{"compound": "IrPtSi2", "space_group": "Pmc21", "system": "(010) surface, 18.1 Å film", "method": "PET-OMAD-S (machine-learned potential)", "specific surface energy [J m-2]": 2.36}
{"compound": "ε-TaN", "space_group": "P-62m, No. 189", "system": "V_Ta^0 (6-fold site), 36-atom cell, Ta-rich", "method": "r²SCAN+rVV10", "remark": "doubtful: it includes the strain energy of another functional's geometry", "energy of formation [eV]": 3.99}
{"compound": "PbPdSr4", "space_group": "Pmn2_1, No. 31", "method": "PET-OMAD-S (machine-learned potential)", "shear modulus (VRH average) [GPa]": 13.32, "VRH-averaged elastic modulus E [GPa]": 33.81}
{"compound": "B1 NaI", "system": "Te_I, 12.5% Te", "method": "DFT (PBEsol)", "length of lattice vector a [angstrom]": 6.385, "mean dopant–neighbour distance over the 6 closest atoms [angstrom]": 3.196, "volume change per atom [%]": -0.330}
{"compound": "Zr2CN", "space_group": "R-3m", "system": "Nb substituting for Zr, 1 in 14", "method": "DFT (PBEsol)", "length of lattice vector a [angstrom]": 3.250, "c [angstrom]": 15.97, "mean dopant–neighbour distance over the 6 closest atoms [angstrom]": 2.270, "volume change per atom [%]": -0.962}
{"compound": "NbHfCN", "space_group": "R3m, No. 160", "system": "B_C, under +1.5% of biaxial strain in the (0001) plane, 1 in 7", "method": "DFT (PBEsol)", "DOS near E_F (about ±0.4 eV) [states/eV per atom]": 0.326}
{"compound": "CsCNO", "space_group": "Pnma, No. 62", "system": "(100) surface plane, 7.8 Å film", "method": "DFT (PBEsol)", "mean nearest-neighbour distance [angstrom]": 1.656, "slab thickness between the outermost nuclei [angstrom]": 6.764, "closest atom–atom distance [angstrom]": 1.199}
{"compound": "Ge2Sb2Te5", "space_group": "Cm, No. 8", "system": "(010) surface plane, 9.0 Å film", "method": "DFT-LDA", "remark": "doubtful", "vacuum work function [eV]": 4.83, "experiment": "Ge2Sb2Te5 (metastable rock salt, Fm-3m): work function = 5.1 eV (film, (111) face, laser photoemission)"}
{"compound": "Au6Cu", "space_group": "R-3m", "system": "(11-20) surface, 4.4 Å film", "method": "DFT (PBEsol)", "remark": "doubtful: it includes the strain energy of another functional's geometry", "specific surface energy [J m-2]": 1.61}
{"compound": "MnAl2Te4", "space_group": "Fmm2", "system": "Cr substituting for Mn, 1 in 4", "method": "DFT (PBEsol)", "calculated HOMO-LUMO gap [eV]": 0.000}
{"compound": "HfSiO4", "space_group": "I41/amd", "system": "Nb substituting for Hf, 1 in 6", "method": "PET-OMat-S (machine-learned potential)", "energy of substitution [eV]": 3.92}
{"compound": "GaIn2Sb3", "space_group": "I-4m2, No. 119", "system": "(100) surface plane, 6.9 Å film", "method": "DFT (PBE)", "E_vac − E_CBM [eV]": 4.34}